DFT results

| Crystal | Symmetry | System | Method | Remark | Result | lab value |
|---|---|---|---|---|---|---|
| NbPd3 | No. 194 | - | rMS-RPBEl | - | electronic DOS in a window of about ±0.2 eV centered on the Fermi energy 0.551 states/eV per atom | - |
| Pb2HgSSe2 | No. 156 | - | SevenNet-0 (machine-learned potential) | - | ΔH_f -0.35 eV/atom | - |
| In3GaP3Sb | No. 6 | - | r²SCAN | without LO-TO splitting | ω_max(Γ) 325 1/cm | - |
| BaMgPO4F | No. 15 | - | SevenNet-0+D3(BJ) (machine-learned potential) | - | bulk modulus K 88 GPa | - |
| YLa | No. 164 | - | PET-OMAD-S (machine-learned potential) | without LO-TO splitting | ω_max(Γ) 124 1/cm | - |
| PbHfO3 (lead hafnate) | No. 160 | -2.25% biaxial (0001) strain at constant perpendicular cell length | r²SCAN | - | strain energy per atom 18.82 meV/atom; mean in-plane normal stress in the tension-positive convention -9.505 GPa | - |
| Pt2AuHg3 | No. 123 | under 3 GPa pressure | BEEF-vdW | without LO-TO splitting | ω_max(Γ) 135 1/cm | - |
| MgLaAgP2 | P3m1 | - | mBJ | - | effective mass of electrons 0.76 m_e | - |
| Ta2W2Re | I4mm | - | HSE | without LO-TO splitting | ω_max(Γ) 220 1/cm | - |
| Pb2Fe2OS2F2 | No. 139 | under biaxial strain of -2% in the (001) plane | GGA-PBEsol | - | mean atomic volume 15.4 Å³ per atom | - |
| Na2AgCl3 | Immm | +2% biaxial strain in the (001) plane | GGA-PBEsol | - | strain energy per atom 2.653 meV/atom; mean in-plane normal stress in the tension-positive convention 0.985 GPa | - |
| MnNi4 | No. 71 | - | GGA-PBEsol | - | electronic DOS in a window of about ±0.2 eV centered on the Fermi energy 1.608 states/eV per atom; near-E_F spin polarization -16.40 %; Hill shear modulus 95.45 GPa; VRH-averaged elastic modulus E 239.6 GPa; maximum local spin moment 2.565 μ_B; VRH Poisson's ratio 0.255 | MnNi4 (alloy, Fm-3m): Young's modulus = 191 GPa (nanoindentation); Ni0.8Mn0.2 (alloy): ordered moment = 0.98 μB (for Mn, 96 K, in 20 kOe field, neutron diffuse scattering) |